Va_{Cr}⁰ in Mo₃CrN₄ (P-6m2, no. 187) (32 atoms per supercell) was studied in PBEsol, where its mean outward displacement of first-shell atoms from the defect site equals 0.049 angstrom and its displacement d_max of the most displaced host atom equals 0.182 angstrom.
C_{N} in Sr₂NBr (R-3m, no. 166) (1/7 substitution) was studied in r²SCAN, where its net μ_spin per cell equals 1 Bohr magnetons and its largest local magnetic moment (spin contribution) equals 0.326 Bohr magnetons.
Within PBEsol, Y₃Si₂I (P-3m1, no. 164) is found to have an elastic tensor component C33 of 76.82 GPa and an elastic tensor component C44 of 39.67 GPa.
Within LDA, monoclinic CuMnO₂ (remark: not the ground state) is found to have a density of electronic states g(E) within roughly 0.4 eV on either side of the Fermi level of 0.292 states/eV per atom, a spin polarization near E_F of 17.41 % and a largest local magnetic moment (spin contribution) of 3.590 Bohr magnetons. As measured, it has an ordered moment of 3.03 μB (for Mn, roughly, at 4 K, by neutron diffraction, on a powder).
A sheet of MgSbS₃ was studied in PBE+D3, where its electron affinity equals 4.87 eV.
Within LDA, a (110) film of PbSnTe₂ (roughly 10 Å in thickness, a {100} face of the cubic parent, outermost tin substituted with platinum) is found to have a work function of 4.95 eV.
a FeCo₂Ni₃(100) slab (C2/m, no. 12) (6.0 Å thick film) was studied in PBEsol, where its work function equals 5.09 eV.
Within WC, YScN2 (P4/mmm) (remark: doubtful: it includes the strain energy of another functional's geometry) is found to have a ΔH_f of -2.14 eV per atom.
TiBr₂Cl₂ (C2, no. 5) was studied in r²SCAN (remark: doubtful), where its harmonic mean of the directional hole effective masses equals 1.755 mₑ.
Within PBE+D3(BJ), As₂Te₃ (C2/m, no. 12) is found to have a calculated energy separation between the highest filled and lowest empty states of 0.144 eV.
A sheet of GeBiSbTe4 (R3m) (2 layers) was studied in rev-vdW-DF2 (remark: doubtful), where its electron affinity equals 4.36 eV.
a SnSi₂Ge₃(010) slab (Imm2, no. 44) (H-terminated 12.1 Å slab) was studied in PBE0@PBE, where its calculated E_gap equals 1.87 eV.
AgCu₅Sn₂ (Pmm2, no. 25) was studied in AM05 (remark: doubtful: it includes the strain energy of another functional's geometry), where its ΔH_f equals 0.01 eV per atom.
Within PBEsol, an ordered Cd₀.₂₅Zn₀.₇₅O(11-20) slab (P3m1, no. 156) (6.6 Å thick film) is found to have a γ_surf of 0.85 J/m2.
Within PBE+D3, a LiH(110) slab (Fm-3m, no. 225) (5.6 Å thick film) is found to have an electron affinity of 1.14 eV.
a TiW(001) slab (P2₁/m, no. 11) (5.1 Å thick film) was studied in PBE, where its work function equals 2.75 eV.
A neutral P interstitial in In5GaP4As2 (P1) (24-atom cell) was studied in r²SCAN, where its calculated energy separation between the highest filled and lowest empty states equals 0.000 eV.
Within PBEsol, Sn_{In} in In₂Ga₄P₃Sb₃ (Pmm2, no. 25) (1/4 substitution) (remark: doubtful) is found to have a density of electronic states g(E) within roughly 0.4 eV on either side of the Fermi level of 0.165 states/eV per atom.
Within PBEsol, a sheet of SiGeS₂Se₂ is found to have a density of electronic states g(E) within roughly 0.4 eV on either side of the Fermi level of 0.179 states/eV per atom.
Within PET-OMat-S (machine-learned potential), Hf₂Ta₂NbCN₄ (Cm, no. 8) is found to have a bulk modulus K of 268 GPa.
In₃Ga₃S₂Se₄ (Cm, no. 8) was studied in PBE+D3(BJ), where its ΔH_f equals -0.53 eV per atom.
The (010) surface of TiO2 (Pnma) (3.8 Å film) was studied in HSE06, where its calculated E_gap equals 5.22 eV. In experiments on bulk TiO2 (anatase, I41/amd), the band gap is 3.2 eV.
Within EAM (force field), FeCu₄Al₅ (C2/m, no. 12) (remark: doubtful: it relaxed to a cell whose proportions differ from the given one's by over 8%) is found to have a G_H of 10.22 GPa and a Young's modulus (Voigt–Reuss–Hill average) of 29.21 GPa.
Within HSEsol, a sheet of tetradymite-type Bi₂Te₂Se (thickness of 2 layers) is found to have a VBM depth below vacuum of 5.62 eV.
Within PBEsol, Alᵢ⁰ in InAlO₃ (P6₃/mmc, no. 194) (30 atoms per supercell) is found to have a displacement d_max of the most displaced host atom of 0.883 angstrom.
Within LDA, a sheet of α-TiNI (Pmmn, no. 59) (thickness of 2 layers) is found to have a cleavage energy E_cl of 0.15 J/m2.
Va_{Pb}⁰ in Pb₂ScNbO₆ (Amm2, no. 38) (30-site supercell, all Δμ = 0 relative to the elemental phases) was studied in PBE (remark: doubtful: it includes the strain energy of another functional's geometry), where its defect formation energy equals 3.99 eV.
an ordered Ga₀.₅Al₀.₅N(11-20) slab (P3m1, no. 156) (9.4 Å thick film) was studied in LDA, where its VBM depth below vacuum equals 6.13 eV.
A sheet of GeSSe (P3m1, no. 156) (layer number N = 1) was studied in LDA (remark: doubtful: the gap is so narrow that the bands may be crossed or inverted), where its calculated E_gap equals 0.05 eV.
A sheet of 2H-TaS₂ (thickness of 4 layers) was studied in PBE+D3(BJ), where its density of electronic states g(E) within roughly 0.2 eV on either side of the Fermi level equals 0.749 states/eV per atom.
AuNiSn (I4/mmm, no. 139) was studied in r²SCAN, where its density of electronic states g(E) within roughly 0.2 eV on either side of the Fermi level equals 0.640 states/eV per atom.
Within PBE+D3(BJ), a sheet of Bi₂Sb₂Se₃Te₃ (C2/m, no. 12) (layer number N = 1) is found to have a ΔH_f of -0.16 eV per atom.